Calculated properties

PBEsol gives L21 Co₂MnGa a ΔEf of -0.2 eV per atom. Experiment gives it a formation enthalpy of -120 kJ/mol (powder, 298 K, high-temperature direct synthesis calorimetry).
PBEsol gives CsGaSe2 in C2/c a mean atomic volume of 33 Å³/atom.
r²SCAN gives PbSnO₃ (lead metastannate) in R3̄, No. 148 (P = 10 GPa) a mean atomic volume of 14 Å³/atom. In experiments on PbSnO3 (Fd-3m) at ambient pressure, the volume is 15.39 Å³/atom (diffraction).
PET-OMat-S (machine-learned potential) predicts that MnNi₃Co₃Pt in P4mm, No. 99 (remark: without LO-TO splitting) has a highest optical phonon frequency at Γ of 264 cm-1.
r²SCAN gives La2YMn4Sn4 in Immm (remark: not the ground state) an a of 4.700 Å, a unit-cell parameter b of 7.374 Å, a length of lattice vector c of 15.34 Å, a density of 6.632 g cm⁻³, a mean nearest-neighbor separation of 2.906 Å and a minimum first-shell coordination distance d_min of Y of 3.205 Å.
r²SCAN gives RuCoPbO₆ in P312, No. 149 (-2.25% [0001] uniaxial strain) a mean atomic volume of 12 Å³/atom.
r²SCAN gives Nb₄W₂CoNi in R3̄m, No. 166 (remark: doubtful) a magnetic moment of 0.3 Bohr magnetons per atom.
MACE-MPA-0 (machine-learned potential) gives TaNbNiAl₅ in Pmm2, No. 25 a ΔEf of -0.4 eV per atom.
PBEsol gives Hf₂Si₃C₂Ge₃ in R3m, No. 160 a density of states within about 0.2 eV of the Fermi energy of 0.480 states/eV per atom.
HSE06+D3 gives MoSe₂ (molybdenum diselenide) in P6̄m2, No. 187 (P = 2 GPa) a relative volume change of -4.601 %.
r²SCAN gives Ga₅As₂Sb₃ in R3m, No. 160 an a of 4.212 Å, a length of lattice vector c of 51.59 Å, a density of 5.429 g cm⁻³, a mean nearest-neighbor separation of 2.534 Å, a minimum first-shell coordination distance d_min of Sb of 2.607 Å and a longest Sb bond length in the first coordination shell of 2.659 Å.
SevenNet-0 (machine-learned potential) gives Y₂RuNiGe₄ in Amm2, No. 38 a mean atomic volume of 19 Å³/atom.
PBEsol gives Mn₂N (dimanganese nitride) in P6₃/mmc, No. 194 a single-crystal elastic constant C33 of 731.1 GPa, a single-crystal elastic constant C44 of 178.9 GPa, a Poisson's ratio νH in the Hill approximation of 0.256, an isotropic aggregate VP of 8.808 km s⁻¹, an isotropic aggregate VS of 5.046 km s⁻¹ and a Debye characteristic temperature from elastic data of 818.6 K.
r²SCAN predicts that Ti₃ZrIn₂C₂ in P3̄m1, No. 164 has a density of 6.377 g cm⁻³, a mean nearest-neighbor separation of 2.379 Å, an a of 3.195 Å, a length of lattice vector c of 28.77 Å and an average Ti-site bond length (3 nearest neighbors) of 2.140 Å.
rVV10 gives NbW₃Se₇Te in P3m1, No. 156 (-1.5% [11̄00] uniaxial strain) a mean atomic volume of 22 Å³/atom.
r²SCAN gives YRuPO in P4/nmm, No. 129 (biaxially strained by +1% in the (001) plane) an a of 4.004 Å, a length of lattice vector c of 7.845 Å, a density of 6.256 g cm⁻³, a mean nearest-neighbor separation of 2.285 Å, a minimum first-shell coordination distance d_min of Ru of 2.314 Å and a longest Ru bond length in the first coordination shell of 2.314 Å.
BLYP predicts that HfNbMo₂N₄ in P3m1, No. 156 has a density of states within about 0.4 eV of the Fermi energy of 0.502 states/eV per atom.
PBEsol gives BaFe₂Ga₅ in Immm, No. 71 a ΔEf of -0.2 eV per atom.
HSE06 gives Hf2Mn2N in Cmmm (remark: doubtful) a lowest optical-branch frequency at the BZ center (negative for an imaginary mode) of 48.09 cm-1.
rVV10 predicts that C₈Br₈O₂Te₂ in P1̄, No. 2 has a lowest optical-branch frequency at the BZ center (negative for an imaginary mode) of 18.58 cm-1.
rSCAN predicts that Mo₂AsN in Pmm2, No. 25 has a density of states within about 0.4 eV of the Fermi energy of 0.598 states/eV per atom.
SevenNet-0+D3(BJ) (machine-learned potential) predicts that ZrGeO₄ (zirconium germanate) in Cmmm, No. 65 has a lowest optical-branch frequency at the BZ center (negative for an imaginary mode) of 123.3 cm-1.
r²SCAN predicts that Ni₃AuIn₂ in P6/mmm, No. 191 (-2.4% (0001) biaxial strain, out-of-plane dimension fixed) has a theoretical bandgap energy of 0.0 eV.
r²SCAN-L gives LiSn₂Cl₅ in P1, No. 1 (+3% (001) biaxial strain, out-of-plane dimension fixed) a harmonic mean of the directional hole effective masses of 1.308 m₀.